First-principles data

Task: estimate the r2SCAN meta-GGA result for LaPdCuZn [R3m] (-3.6% biaxial strain in the (11-20) plane).
Answer: out-of-plane strain ε_⊥ for the (11-20) orientation 3.373 %

Measurements on InGaZnO4 (phase not stated) at ambient pressure find a band gap of 3.4 eV.
Q: What does DFT-LDA give for InGaZnO4 (IGZO) [R3m] (at 16 GPa)?
A: The calculated bandgap is 1.60 eV.

Q: What does vdW-DF2 give for HfTaCS [P-6m2]?
A: The N(E) within ~0.2 eV of E_F is 0.363 states/eV per atom.

Task: estimate the r2SCAN meta-GGA result for WCo3Al2 [P4/mmm] (-0.75% biaxial strain in the (001) plane).
Answer: N(E) within ~0.2 eV of E_F 0.385 states/eV per atom, strain-induced change in total energy 1.909 meV/atom and mean in-plane stress σ_∥ (positive = tensile) -3.388 GPa

Task: estimate the HSE06 hybrid DFT result for YTeF [Cmcm].
Answer: aggregate shear-wave velocity V_S 2.106 km/s and Debye temperature derived from elastic moduli 239.4 K

Q: What does DFT (PBEsol) give for BaLuPd2P2 [P-3m1]?
A: The heat of formation is -1.14 eV/atom.

Q: What does SevenNet-l3i5+D3(BJ) (machine-learned potential) give for Ruddlesden-Popper Ba2ZrO4 [I4/mmm] (-3% biaxial strain in the (001) plane)?
A: The strain-induced change in total energy is 24.25 meV/atom and the mean in-plane stress σ_∥ (positive = tensile) is -8.069 GPa.

Q: What does MACE-MPA-0 (machine-learned potential) give for Ti4AlSiC2 [P-6m2]?
A: The C44 is 104.9 GPa, the Poisson's ratio (Voigt–Reuss–Hill average) is 0.235, the longitudinal sound velocity v_l (polycrystalline) is 8.171 km/s, the aggregate shear-wave velocity V_S is 4.807 km/s and the Debye temperature derived from elastic moduli is 667.8 K.

Task: estimate the PET-OMat-S (machine-learned potential) result for Ca3Fe2CuO6 [C2/m].
Answer: aggregate shear-wave velocity V_S 3.408 km/s and Debye temperature derived from elastic moduli 487.3 K

In the lab, N2 (Pa-3) shows an optical gap of 8.5 eV (film, 6 K, VUV absorption).
Q: What does HSE06+D3 give for N (nitrogen) [Cmcm] (-1.5% uniaxial strain along [010])?
A: The calculated lowest direct bandgap is 9.531 eV, the strain-induced change in total energy is 0.459 meV/atom and the uniaxial stress (+ tensile, − compressive) is -0.112 GPa.

Task: estimate the DFT (PBEsol) result for K3F2Br [Immm] (+1.5% uniaxial strain along [100]).
Answer: average volume per atom 25.0 Å³ per atom

Measurements on Si (diamond cubic, Fd-3m) find a highest zone-centre phonon of 520 cm⁻¹ (single crystal, micro-Raman).
Q: What does DFT (PBEsol) give for Si (silicon) [P2_1/m] (remark: without LO-TO splitting)?
A: The highest phonon wavenumber at q = 0 (without LO–TO splitting) is 543 cm-1.

Q: What does DFT-LDA give for ordered WAl0.5In0.5O4 [Cm] (remark: doubtful: it includes the strain energy of another functional's geometry)?
A: The energy relative to the composition-weighted average of WAlO4 and WInO4 in their C2/m forms is 15.80 meV/atom.

Task: estimate the HSE06 hybrid DFT result for K2ScBiTe4 [P2/m].
Answer: average volume per atom 34.9 Å³ per atom

Task: estimate the MS-B86bl result for CoNiCu2 [I-4m2].
Answer: N(E) within ~0.2 eV of E_F 1.210 states/eV per atom, average v_F 2.286 10⁵ m/s, spin polarization near the Fermi level -74.60 % and max. atomic spin moment m_s 1.884 Bohr magnetons

Q: What does DFT (PBEsol) give for Na2PdH6 [Fm-3m] (+2% uniaxial strain along [001])?
A: The lowest ω_opt(Γ) (< 0 if imaginary) is 137.2 cm-1, the mean high-frequency relative permittivity is 3.612, the long-wavelength refractive index n_∞ averaged over polarisation directions is 1.901 and the extraordinary minus ordinary refractive index is -0.003.